{"compound": "Ca2LaCd2Ge2O8(AsO4)", "space_group": "Ibca", "method": "r²SCAN", "formation energy [eV per atom]": -2.30}
{"compound": "ZrNbSi", "space_group": "I4/mmm", "method": "r²SCAN", "G-modulus [GPa]": 64.8, "elastic modulus [GPa]": 171}
{"compound": "monoclinic Nb6C5", "method": "r²SCAN", "formation energy [eV per atom]": -0.70}
{"compound": "Bi1 Mn1 S4 Sb1", "space_group": "Cmc21", "method": "r2SCAN+rVV10", "largest atomic magnetic moment [μ_B]": 4.27, "magnetic polarization J [T]": 0.00, "energy change from FM to the most stable non-FM ordering [meV per magnetic atom]": -16}
{"compound": "Mn3Fe2Ge2Si", "space_group": "Cm", "method": "r²SCAN", "formation energy [eV per atom]": -0.11}
{"compound": "B2 Ga1 Mo2", "space_group": "I-4m2", "system": "V_Ga^×, Ga-rich growth conditions", "method": "r²SCAN", "ΔE_f [eV]": 0.20}
{"compound": "LiMgZnInO4", "space_group": "I-4m2", "method": "a hybrid's calculation of manganese's light (HSE06 ΔSCF on r2SCAN+U's structure, scaled to measurement)", "photon energy of Mn(II) emission [eV]": 1.84}
{"compound": "CsRbTlAlO4", "space_group": "I-4", "system": "Be on Al's site", "method": "the study of a defect (r2SCAN, against HSE06's band edges, with one trapped carrier's self-interaction removed)", "formation energy of the dopant with the Fermi level at midgap [eV]": 1.31}
{"compound": "Cu1 Er1 O2", "space_group": "I41/amd", "method": "HSE", "remark": "4f levels left out", "computed direct gap E_g^dir [eV]": 2.62}
{"compound": "Cl48 Gd1 La1 Pb7 Th7", "space_group": "P3", "method": "r2SCAN+rVV10", "remark": "the magnetic order is undecided", "largest atomic magnetic moment [μ_B]": 6.95, "magnetic polarization J [T]": 0.04, "energy change from FM to the most stable non-FM ordering [meV per magnetic atom]": 0.0}
{"compound": "Cd1 Cu2 Hf1 S4", "space_group": "I-4", "method": "r²SCAN", "volume per atom [Å³/atom]": 21.1}
{"compound": "Al8 F48 In1 Na6 Rb17", "space_group": "Fm-3m", "method": "derived from HSE06, and from the study of self-trapping (r2SCAN, with the carrier's self-interaction removed), with any spin-orbit correction", "computed energy gap, corrected for any spin-orbit coupling, minus the depth of the self-trapped hole (STH) state measured from the VBM [eV]": 1.65}
{"compound": "Au10 Mg1 Rb3", "space_group": "Cmmm", "method": "r²SCAN", "volume per atom [Å³/atom]": 24.6}
{"compound": "In16 N15", "space_group": "I-43m", "system": "nonmagnetic calculation", "method": "r²SCAN", "volume per atom [Å³/atom]": 16.1}
{"compound": "Bi16 F32 O7 S1", "space_group": "P1", "system": "(100) slab", "method": "r2SCAN+rVV10", "surface energy [J/m^2]": 0.49}
{"compound": "KFe4B4", "space_group": "P42/n", "method": "r²SCAN", "G-modulus [GPa]": 107, "elastic modulus [GPa]": 257}